Crystal	Space group	experiment	Method	Volume per atom [A^3/atom]
La4O4N	R-3m	-	r2SCAN+rVV10	17.0
orthorhombic In$_2$MnO$_4$	#74	-	r2SCAN+U	13.1
hexagonal C$_2$HfTa$_2$Zn	#194	-	r2SCAN	13.7
rhombohedral strontium ferrate(IV) (SrFeO$_3$)	#160	-	r2SCAN+U	12.1
tetragonal HgLiS$_4$TlZn	#82	-	r2SCAN	23.1
monoclinic Mo$_2$O$_7$Zn	#4	-	r2SCAN	18.1
cubic OOs$_2$Ti$_4$	#227	-	r2SCAN	13.9
tetragonal MgNi$_2$P$_2$	#139	-	r2SCAN	13.1
cubic Al$_2$Ge$_3$P$_8$Zn$_3$	#217	-	r2SCAN+rVV10	20.0
AgCr2F7	Imma	-	r2SCAN	14.1
monoclinic Al$_6$GeMgP$_8$	#6	-	r2SCAN	20.9
monoclinic As$_3$Ho$_2$O$_{12}$Tl	#15	-	r2SCAN+rVV10	11.4
1T-germanium disulfide	-	GeS2 (I-42d): volume 22.88 Å³/atom (diffraction)	optB86b-vdW	19.8
Ti6TaPd9	P4/nmm	-	r2SCAN	15.6
Nb2RePtB5	P-3m1	-	r2SCAN	10.2
monoclinic ordered Hf$_{0.5}$Zr$_{0.5}$Se$_2$	#10	-	r2SCAN+rVV10	25.4
monoclinic Mo$_3$NbO$_{11}$	#11	-	r2SCAN+U+rVV10	15.1
Ag2HgSiO4	Fmm2	-	r2SCAN	14.4
orthorhombic BrI$_2$Li$_3$	#36	-	r2SCAN+rVV10	29.4
monoclinic CaLiMgN$_3$Si	#12	-	HSEsol	11.3
BiMg4Se2I	I-4	-	r2SCAN	31.2
hexagonal Co$_2$GeZr	#194	-	r2SCAN	14.5
monoclinic AgCd$_7$Mg$_8$Te$_{16}$	#6	-	r2SCAN	34.3
monoclinic AsP$_3$	#6	-	vdW-DF3-opt2	20.4
orthorhombic Hf$_3$O$_8$Sn	#47	-	r2SCAN	12.5
Ag48In15P	P-6m2	-	r2SCAN	18.3
Ge3SiO	P3	-	r2SCAN	19.7
rhombohedral ordered Ga$_{0.5}$Al$_{0.5}$N	#160	-	HSE06	10.9
hexagonal Cl$_4$CuRe	#186	-	r2SCAN+rVV10	21.3
tetragonal Ni$_4$Pd$_5$Ti$_2$Zn	#123	-	r2SCAN	13.2
orthorhombic BaI$_3$In	#62	-	r2SCAN	43.5
K2AgNbS4	Fddd	volume 27.62 Å³/atom (diffraction)	r2SCAN+rVV10	26.9